| Crystal | Symmetry | Functional | Volume [Å³/atom] | experiment |
|---|---|---|---|---|
| CrPd9Te2 | P4/mmm | DFT (r2SCAN) | 16.1 | - |
| RbNaNpCl5 | C2/c | r2SCAN+U | 34.4 | - |
| BaTe2 | C2/m | r2SCAN+rVV10 | 38.8 | - |
| Y5Sc4Pt4 | I4/m | DFT (r2SCAN) | 23.3 | - |
| Mn4SiAsP2 | Pmm2 | DFT (r2SCAN) | 14.8 | - |
| CuInBr4 | P-42c | r2SCAN+rVV10 | 29.6 | - |
| K2CePaS4 | P2/m | r2SCAN+rVV10 | 27.1 | - |
| Zr5Mn4Pd | P4/mmm | DFT (r2SCAN) | 18.9 | - |
| NbVRh | Imma | DFT (r2SCAN) | 15.1 | - |
| Cs2YNpO6 | R-3m | DFT (r2SCAN) | 18.6 | - |
| FeNi3Al4 | P4/mmm | DFT (r2SCAN) | 12.0 | - |
| Ag3AuF8 | C222 | DFT (r2SCAN) | 16.8 | - |
| Sr3In | P4/mmm | DFT (r2SCAN) | 44.8 | - |
| BaCu2F7 | C2/c | DFT (r2SCAN) | 12.7 | - |
| LaPTe | P2_1/m | r2SCAN+rVV10 | 27.4 | - |
| CrV2O7 | Pa-3 | r2SCAN+U | 14.9 | - |
| RbLi2P | Pmmn | DFT (r2SCAN) | 23.4 | - |
| MgPd2Pt5 | I4/mmm | DFT (r2SCAN) | 15.1 | - |
| ScMgIr4Ga2 | P4/mmm | DFT (r2SCAN) | 14.5 | - |
| NH4TcO4 | I41/a | r2SCAN+rVV10 | 10.5 | volume 11.05 Å³/atom (diffraction) |
| Sr2AuScO6 | Fm-3m | DFT (r2SCAN) | 12.9 | - |
| Tb6Br7 | C2/m | r2SCAN+rVV10 | 29.5 | volume 29.15 Å³/atom (diffraction) |
| KAgHoCl5 | C2/c | r2SCAN+rVV10 | 28.2 | - |
| CeRhPO | P4/nmm | DFT (r2SCAN) | 16.1 | - |
| MgMn5Ti(PO4)6 | P1 | r2SCAN+U | 12.2 | - |
| Y2CuAu | P2_1/m | DFT (r2SCAN) | 22.8 | - |
| Fr5Pt3N3 | P-62m | r2SCAN+rVV10 | 30.6 | - |
| SrMgPt | P4/nmm | DFT (r2SCAN) | 24.5 | - |
| LiCoN | Pnma | DFT (r2SCAN) | 10.1 | - |
| Y2Hf3Zn2 | R3m | DFT (r2SCAN) | 22.4 | - |
| BaAg2BSe4 | I-42m | DFT (r2SCAN) | 23.6 | - |
| PtCuAgAu | P4mm | DFT (r2SCAN) | 15.3 | - |